formula & symmetry & case & functional & result & experimental value \\
\hline
PdNiGe & P4/nmm & (100) surface, 7.3 Å film & GGA-PBE & surface energy γ 1.47 J/m2 & - \\
(110) orthorhombic Cs2SnBr2I4 surface & Imm2, orthorhombic & film thickness 19.8 Å & PET-OMat-S (machine-learned potential) & surface energy γ 0.02 J/m2 & - \\
(001) monoclinic GaAlO3 surface & - & film thickness 16.8 Å & GGA-PBE & computed E_g^dir 1.619 eV & GaAlO3 (alloy, R-3c): band gap = 6.45 eV (film, XPS energy-loss onset) \\
triclinic AlIn5P2As3Sb & P1, triclinic & - & r²SCAN & computed largest energy gap near the Fermi level 0.554 eV; computed HOMO-LUMO energy gap ΔE_HL 0.554 eV & - \\